- LaIBr (space group P63mc): r2SCAN+rVV10 volume per atom 37.0 Å^3/atom
- Na3CrF6 (space group P21/c): r2SCAN+U volume per atom 12.1 Å^3/atom [lab value: volume 12.39 Å³/atom (diffraction)]
- C15b Laves phase CaMgNi4: DFT (r2SCAN) volume per atom 14.0 Å^3/atom
- V3Os5Si (space group P-31m): DFT (r2SCAN) volume per atom 13.4 Å^3/atom
- SmZn5 (space group P6/mmm): r2SCAN+rVV10 volume per atom 16.7 Å^3/atom [lab value: volume 17.68 Å³/atom (diffraction)]
- double perovskite Cs2NaScF6: DFT (r2SCAN) volume per atom 17.2 Å^3/atom
- YbUO2N (space group Pnma): DFT (r2SCAN) volume per atom 14.4 Å^3/atom
- Li17Mn7O22(SeO3) (space group Cm): r2SCAN+U volume per atom 8.4 Å^3/atom
- KLu(SO4)2 (space group R-3): DFT (r2SCAN) volume per atom 14.2 Å^3/atom
- LuSn2NbO6 (space group I4/m): DFT (r2SCAN) volume per atom 13.7 Å^3/atom
- Co4NiPd (space group Amm2): DFT (r2SCAN) volume per atom 11.5 Å^3/atom
- NiRh2IrAl4 (space group P4/mmm): DFT (r2SCAN) volume per atom 13.0 Å^3/atom
- Li7DyS5 (space group P3m1): DFT (r2SCAN) volume per atom 17.6 Å^3/atom
- ReMnGe3 (space group P-4c2): DFT (r2SCAN) volume per atom 15.4 Å^3/atom
- V2SiS (space group P-6m2): DFT-PBE volume per atom 13.4 Å^3/atom
- ZrTa2V6 (space group I4_1/amd): DFT (r2SCAN) volume per atom 15.4 Å^3/atom
- WNBr3 (space group Pmc2_1): r2SCAN+rVV10 volume per atom 29.1 Å^3/atom
- La9Ni2Te8 (space group P-3m1), spin-restricted: DFT (r2SCAN) volume per atom 31.9 Å^3/atom
- Na2SO4 (V): DFT-PBE volume per atom 13.2 Å^3/atom [lab value: volume 12.67 Å³/atom (diffraction)]
- ClF3 (space group C2/m): r2SCAN+rVV10 volume per atom 14.0 Å^3/atom [lab value: ClF3 (P21/c): volume 16.09 Å³/atom (diffraction)]
- YAs (space group P6_3/mmc), spin-restricted: DFT-PBE volume per atom 25.6 Å^3/atom [lab value: YAs (Fm-3m): volume 24.21 Å³/atom (diffraction)]
- Sr2Bi3 (space group Pnna): DFT-PBE volume per atom 36.2 Å^3/atom [lab value: volume 35.03 Å³/atom (diffraction)]
- Mg3BeSe4 (space group I-42m): hybrid DFT (HSE06) volume per atom 23.8 Å^3/atom
- Sr2NiCoO5 (space group Ima2): r2SCAN+U volume per atom 13.2 Å^3/atom